Calculated properties

PBE+D3 gives Ge3Si3N8 [Pm] a calculated largest energy gap near the Fermi level of 3.587 eV and a calculated electronic gap between occupied and empty levels of 3.587 eV.

r2SCAN meta-GGA gives V_Si× (site 1 of 3) in Nb3Si8W [No. 71] (36-atom cell) a mean density of states in a window of roughly ±0.4 eV centred on EF of 0.327 states/eV per atom.

PBE+D3(BJ) predicts that InGaSSe [Cm] has an electron effective mass of 0.13 mₑ.

Experiment gives GaP (P63mc) a band gap of 2.19 eV (nanostructure, film, 10 K, photoluminescence excitation). HSE06@PBE predicts that wurtzite gallium phosphide (10-10) (10.0 Å film) has a calculated minimum vertical band gap of 2.231 eV.

In the lab, bulk SnO (P4/nmm) shows a smallest direct gap of 2.27 eV. DFT-LDA predicts that a freestanding sheet of tetragonal tin monoxide (2 layers) has a calculated minimum vertical band gap of 2.088 eV.

HSE06@PBE predicts that AlAs2Ga2Sb [No. 44] has a calculated bandgap of 0.87 eV.

DFT (PBEsol) gives V_Al× in Al3GaN4 [No. 221] (32-atom cell, from the pure elements) an E_f of 7.47 eV.

SevenNet-l3i5+D3(BJ) (machine-learned potential) predicts that V_O× in CCaFKO3 [No. 187] (28-atom cell, from the pure elements) has an E_f of 4.52 eV.

PET-OMat-S (machine-learned potential) gives GeSi2N4 [P21/m] a mean atomic volume of 11.3 A^3/atom.

r2SCAN meta-GGA gives V_N× in α-H2LiN [No. 82] (32-atom cell) a total spin moment ms of the cell of 1 μB and a highest spin magnetic moment among all atomic sites of 0.074 μB.

r2SCAN meta-GGA predicts that CMo2N2Nb [No. 156] has a mean density of states in a window of roughly ±0.2 eV centred on EF of 0.322 states/eV per atom.

r2SCAN meta-GGA gives IrSi2 [No. 225] a cell parameter a of 5.679 angstrom, a mass density of 9.006 g cm⁻³, an average nearest-neighbor distance ⟨dNN⟩ of 2.459 angstrom and a minimum distance between any two atoms of 2.459 angstrom.

DFT (PBEsol) predicts that Lu_La (site 1 of 2) in La2NbO8Ta [No. 3] (1 in 4) has a calculated largest energy gap near the Fermi level of 3.498 eV and a calculated electronic gap between occupied and empty levels of 3.498 eV.

DFT (PBE) predicts that N_O (site 1 of 4) in CdO7Zn6 [No. 12] (7.14% N) (remark: doubtful) has a total spin moment ms of the cell of 0.347 μB and a highest spin magnetic moment among all atomic sites of 0.093 μB.

LAK predicts that N3NbTa2 [No. 174] has a mean density of states in a window of roughly ±0.4 eV centred on EF of 0.100 states/eV per atom.

DFT (PBE) gives AlGaN2 [No. 156] a heat of formation of -0.90 eV/atom.

DFT-LDA predicts that Cd4MgS6Zn [No. 156] has a calculated largest energy gap near the Fermi level of 1.126 eV and a calculated electronic gap between occupied and empty levels of 1.126 eV.

DFT (PBEsol) gives a (0001)-oriented film of Au3La (about 7 Å thick, with Ag for the outermost La) a mean density of states in a window of roughly ±0.2 eV centred on EF of 0.328 states/eV per atom.

r2SCAN meta-GGA predicts that HfO16Si4TiZr2 [No. 5] has a mean atomic volume of 9.6 A^3/atom.

DFT (PBEsol) predicts that Hf4N3 (100) [No. 139] (9.0 Å film) has a mean density of states in a window of roughly ±0.2 eV centred on EF of 0.599 states/eV per atom.

r2SCAN meta-GGA gives V_Zn× (site 2 of 2) in GeN4SnZn2 [No. 7] (32-atom cell) a total spin moment ms of the cell of 2 μB and a highest spin magnetic moment among all atomic sites of 0.354 μB.

MACE-MPA-0 (machine-learned potential) gives AlCNbTi [No. 187] a shear modulus (VRH average) of 91.51 GPa, a Hill Young's modulus EH of 228.3 GPa, an elastic constant C11 of 281.7 GPa, an elastic constant C12 of 115.0 GPa, an elastic constant C13 of 77.68 GPa and an elastic constant C33 of 258.2 GPa.

PBE+D3(BJ) gives Sb_Te (site 4 of 4) in Td-tungsten ditelluride (6.25% Sb) a mean density of states in a window of roughly ±0.4 eV centred on EF of 0.291 states/eV per atom.

Experimentally, bulk TiO2 (rutile, P42/mnm) has a band gap of 3.0 eV. PW91 predicts that rutile titanium dioxide (100) (6.9 Å film) has a calculated bandgap of 2.13 eV.

EAM (force field) gives Ag3Co10Pd [No. 6] a K0 of 161 GPa.

DFT (PBEsol) predicts that Ge_P in a sheet of phosphorus (1 in 32) has a total spin moment ms of the cell of 1 μB and a highest spin magnetic moment among all atomic sites of 0.218 μB.

DFT (PBEsol) gives V_Hf× (4-fold site) in Hf3O8Ti [No. 121] (24-atom cell) (remark: doubtful: the moment doesn't fit the electron count, so bands are partly filled on this k-mesh) a calculated largest energy gap near the Fermi level of 3.433 eV and a calculated electronic gap between occupied and empty levels of 0.000 eV.

MACE-MPA-0 (machine-learned potential) gives GePb3C3Sn [Pmm2] a heat of formation of 1.02 eV/atom.

r2SCAN meta-GGA gives P substituting for S (next to 1 Zn) in Y4MgZnS8 [F-43m] (12.5% P) a cell parameter a of 11.09 angstrom, a mean dopant–nearest-neighbour distance of 2.346 angstrom and a ΔV_atom/V_atom of 0.891 %.

DFT (PBE) predicts that NbO4W (010) [No. 65] (7.0 Å film) has a mean density of states in a window of roughly ±0.2 eV centred on EF of 0.519 states/eV per atom.

revPBE+D3 predicts that O_i× in Al3InSb4 [No. 215] (32-atom cell) has a calculated largest energy gap near the Fermi level of 1.005 eV and a calculated electronic gap between occupied and empty levels of 1.005 eV.

r2SCAN meta-GGA gives Bi3K2S6Tl [No. 12] a harmonic average of the effective mass of holes over crystal directions of 0.530 mₑ, a maximum zone-centre phonon frequency ω_max of the modelled cell of 250.6 1/cm and an alloy formation enthalpy from the R-3m parent compounds TlBiS2 and KBiS2 of -1.229 meV atom⁻¹.